DFT results

When BaZrO3 (I4/mcm) is calculated with MACE-MPA-0 (machine-learned potential), the volume per atom is 15.4 Å³/atom. When BaZrO3 (Pm-3m) is measured, the volume is 14.73 Å³/atom (diffraction).
We ran GFN1-xTB (tight binding) on trigonal SiGe15 (P3m1, No. 156) (-1% biaxial strain in the (0001) plane) and found that its strain energy is 2.234 meV/atom and its average in-plane stress (tensile positive) is -1.482 GPa.
We ran DFT-PBE on KNaPt4Se3S3 (Cm) (-0.8% biaxial strain in the (001) plane) (remark: doubtful) and found that its average electron effective mass is 0.40 m0.
When hexagonal MgIn2GeO6 (P-6m2, No. 187) is calculated with DFT-r2SCAN (remark: doubtful: it includes the strain energy of another functional's geometry), the E_f is -1.93 eV/atom.
When Ba2RuNbO6 (P4/mmm) is calculated with SevenNet-l3i5 (machine-learned potential), the isotropic shear modulus μ (Hill approximation) is 74.30 GPa, the VRH Young's modulus is 192.7 GPa, the stiffness matrix element C11 is 283.2 GPa, the stiffness matrix element C12 is 108.5 GPa, the stiffness matrix element C13 is 99.71 GPa and the stiffness matrix element C33 is 245.5 GPa.
We ran PET-OMat-S (machine-learned potential) on monoclinic Cr2F5 (C2/c, No. 15) and found that its volume per atom is 13.7 Å³/atom. Experimentally, Cr2F5 (C2/c) has a volume of 12.85 Å³/atom (diffraction).
When hexagonal Mg14AgSb (P-6m2, No. 187) (+2% uniaxial strain along [0001]) is calculated with DFT-PBEsol, the theoretical bandgap energy is 0.00 eV.
We ran DFT-PBEsol on Al3As3N8 (Pm) and found that its average electron effective mass is 0.33 m0.
When Pb3Si7 (I-4m2) is calculated with DFT-r2SCAN, the E_f is 0.20 eV/atom.
We ran DFT-r2SCAN on tetragonal PbSrTa2O6 (P4/mmm, No. 123) (remark: doubtful) and found that its D(E) averaged from about 0.2 eV below to about 0.2 eV above E_F is 0.364 states/eV per atom.
When trigonal Si2CGe (P3m1, No. 156) (+3% biaxial strain in the (0001) plane) is calculated with RPBE, the theoretical bandgap energy is 0.00 eV.
We ran DFT-PBE on monoclinic SnSi5C6 (Cm, No. 8) (-1% biaxial strain in the (001) plane) and found that its average electron effective mass is 0.30 m0.
We ran DFT-PBE on CsRbZrCl6 (F-43m) (-0.8% uniaxial strain along [110]) (remark: doubtful) and found that its average electron effective mass is 2.42 m0.
We ran DFT-PBEsol on orthorhombic Tl2Ag2SnS4 (Ibam, No. 72) and found that its E_f is -0.28 eV/atom.
We ran DFT-r2SCAN on cubic BaB6 (Pm-3m, No. 221) (+3% biaxial strain in the (111) plane) (remark: without LO-TO splitting) and found that its top zone-centre optical mode is 1058 cm-1.
We ran MACE-MPA-0 (machine-learned potential) on hexagonal Li8SnO6 (P63cm, No. 185) and found that its frequency of the lowest Γ-point optical mode (negative values denote imaginary frequencies) is 93.50 cm-1.
We ran DFT-PBEsol on B20 NiSi (P213, No. 198) and found that its E_f is -0.49 eV/atom. When NiSi (Pnma) is measured, the formation enthalpy is -89.6 kJ/mol, or -0.464 eV/atom (298 K).
When Pb2TiHfO6 (Pmm2) (-1% biaxial strain in the (001) plane) is calculated with DFT (LDA), the volume per atom is 12.9 Å³/atom.
We ran B3LYP on monoclinic HfZr2TiO8 (P2, No. 3) (+2.25% shear strain between [010] and [001]) and found that its theoretical bandgap energy is 4.78 eV.
When W2S3Se (P3m1) (+1% biaxial strain in the (0001) plane) is calculated with DFT-PBEsol, the theoretical direct gap E_g,dir is 1.292 eV.
We ran rev-vdW-DF2 on TiWTe4 (P-6m2) (remark: doubtful: the k-mesh, or the interpolation on it, may be too coarse) and found that its D(E) averaged from about 0.2 eV below to about 0.2 eV above E_F is 0.326 states/eV per atom.
We ran rigid-ion Morse (force field) on tetragonal Ba4ZrTiSn2O12 (I4/mmm, No. 139) (+2% biaxial strain in the (100) plane) and found that its volume per atom is 14.3 Å³/atom.
We ran vdW-DF-cx on rhombohedral SnGeSeTe (R3m, No. 160) (+2% uniaxial strain along [0001]) and found that its volume per atom is 27.0 Å³/atom.
We ran DFT-PBEsol on orthorhombic Al4P2AsSb (Pmm2, No. 25) (-2% biaxial strain in the (010) plane) and found that its volume per atom is 22.4 Å³/atom.
We ran DFT-PBE on In3PAsBi (Pm) (+1.6% biaxial strain in the (001) plane) and found that its volume per atom is 32.5 Å³/atom.
We ran DFT (LDA) on hexagonal InScS3 (P63/mmc, No. 194) and found that its E_f is -1.38 eV/atom.
We ran PET-MAD-S 1.6 (machine-learned potential) on trigonal PbCdSSe (P3m1, No. 156) (remark: without LO-TO splitting) and found that its top zone-centre optical mode is 267 cm-1.
We ran DFT-r2SCAN on orthorhombic ZrTa3Si2 (Pmc21, No. 26) (-1.5% biaxial strain in the (001) plane) and found that its D(E) averaged from about 0.4 eV below to about 0.4 eV above E_F is 0.532 states/eV per atom.
When tetragonal CdHgTe2 (P-4m2, No. 115) is calculated with DFT-PBEsol, the ρ_calc is 6.827 g cm⁻³, the mean nearest-neighbor separation is 2.818 angstrom, the lattice parameter a is 4.610 angstrom, the lattice constant c is 6.503 angstrom and the mean bond length between the Te site and its 4 nearest neighbours is 2.821 angstrom.
We ran DFT-r2SCAN on rock-salt PbS and found that its ν (Hill average) is 0.267, its speed of sound (longitudinal, polycrystalline) is 3.743 km s⁻¹, its shear sound speed (polycrystalline) is 2.112 km s⁻¹ and its θ_D from the mean sound velocity is 234.8 K. In the lab, it shows a Poisson's ratio of 0.27 (polycrystal, PECS sintered), a longitudinal speed of sound of 3450 m/s (300 K, ultrasonic pulse-echo), a transverse speed of sound of 1910 m/s, or 1.91 km/s (NaCl type) and a Debye temperature of 225 K (cubic NaCl, calorimetric, 3-D Debye fit to heat capacity, 50 K to room temperature).
We ran DFT-PBE on monoclinic MgPdTe4 (P21/c, No. 14) (+1% biaxial strain in the (010) plane) and found that its volume per atom is 28.8 Å³/atom.
We ran SevenNet-l3i5 (machine-learned potential) on InCu7O4 (P2/m) (remark: without LO-TO splitting) and found that its top zone-centre optical mode is 616 cm-1.